DFT results

K2Pd2Sb in P4/nmm was studied in r²SCAN, where its volume equals 36.1 Å³/atom. Within HSE06, Au2CuSbS4 in I-42m, #121 is found to have a volume of 22.3 Å³/atom. Within r²SCAN, VScGe in I4/mmm, #139 is found to have a volume of 17.7 Å³/atom. NpLi4O5 in I4/m, #87 was studied in r2SCAN+U, where its volume equals 9.8 Å³/atom. Within r²SCAN, kesterite ZnAg2GeS4 in I-4, #82 is found to have a volume of 21.5 Å³/atom. As measured, IrNb3 (Pm-3n) has a volume of 16.92 Å³/atom (diffraction). A15 IrNb3 was studied in r2SCAN+rVV10, where its volume equals 16.9 Å³/atom. Within r2SCANh, Ca7HgSi8Te8O48 in P312 is found to have a volume of 11.7 Å³/atom. As measured, BeLi2SiO4 (Pc) has a volume of 8.88 Å³/atom (diffraction). BeLi2SiO4 in Pc, #7 was studied in r2SCAN+rVV10, where its volume equals 8.7 Å³/atom. Y2InGaGe in Pmc21 was studied in r²SCAN, where its volume equals 22.6 Å³/atom. Ca7SbSi8Te8O48 in P1, #1 was studied in r2SCANh, where its volume equals 11.8 Å³/atom. TiCu2Se3 in C2/m, #12 was studied in r2SCAN+rVV10, where its volume equals 19.1 Å³/atom. InFe2O4 in C2/m, #12 was studied in r²SCAN, where its volume equals 11.8 Å³/atom. Ca3MoO6 in P21/c was studied in r2SCAN+rVV10, where its volume equals 12.7 Å³/atom. AlZn2AgSe4 in I-42m, #121 was studied in HSE06, where its volume equals 23.9 Å³/atom. Within PBEsol, Ti5VC5 in C2/m is found to have a volume of 10.5 Å³/atom. Within r2SCAN+rVV10, RhLa3Sb in Pnma, #62 is found to have a volume of 30.1 Å³/atom. Within r²SCAN, ZrRh3B in Pm-3m is found to have a volume of 13.9 Å³/atom. In the lab, Ga8Cu4Yb (I4/mmm) shows a volume of 14.84 Å³/atom (296 K, diffraction). Ga8Cu4Yb in I4/mmm, #139 was studied in r²SCAN, where its volume equals 15.2 Å³/atom. Y7Te2 in Pnma, #62 was studied in r2SCAN+rVV10, where its volume equals 31.2 Å³/atom. Within r2SCANh, SnCd4Ag8Si3S16 in I-4m2, #119 is found to have a volume of 22.8 Å³/atom. Within r²SCAN, Ga3SiCN3 in P3m1, #156 is found to have a volume of 11.1 Å³/atom. BeHgTe2 in I-42d, #122 was studied in HSE06+D3, where its volume equals 26.5 Å³/atom. Within r²SCAN, Cr7Zr6 in C2/m, #12 is found to have a volume of 18.2 Å³/atom. Ca2NiScPO3 in P4/nmm was studied in r²SCAN, where its volume equals 14.2 Å³/atom. Within r2SCAN+U, Ti2Mn3Li4O10 in P-1, #2 is found to have a volume of 10.1 Å³/atom. Within r²SCAN, BiKTe2 in R-3m, #166 is found to have a volume of 37.2 Å³/atom. Nb3Ti3N in Fd-3m, #227 was studied in r²SCAN, where its volume equals 15.5 Å³/atom. Ga32SiBi16P15 in P-4 (no spin) was studied in r2SCAN+rVV10, where its volume equals 25.1 Å³/atom. ordered Cd0.125Zn0.875S in F-43m, #216 was studied in r²SCAN, where its volume equals 20.3 Å³/atom. Within r²SCAN, MgSb4O8 in P-1, #2 is found to have a volume of 14.4 Å³/atom. InTe3 in Cmcm, #63 was studied in r2SCAN+rVV10, where its volume equals 30.8 Å³/atom. Within r²SCAN, LaAgCdP2 in P3m1 is found to have a volume of 22.5 Å³/atom.